How well do first-principles methods describe ZnN2H4Te (P21)?

### Volume
| source | value | notes |
|---|---|---|
| DFT (PBEsol) | 12.83 Å³/atom | calculated |
| r²SCAN+D4 | 12.87 Å³/atom | calculated |
| DFT (PBE) | 14.09 Å³/atom | calculated |
| DFT-LDA | 12.12 Å³/atom | calculated |
| r²SCAN+rVV10 | 12.77 Å³/atom | calculated |
| r2SCAN meta-GGA | 13.3 Å³/atom | calculated |
| PET-OMAD-S (machine-learned potential) | 12.76 Å³/atom | calculated |
| experiment | 13.15 Å³/atom | 293 K, diffraction |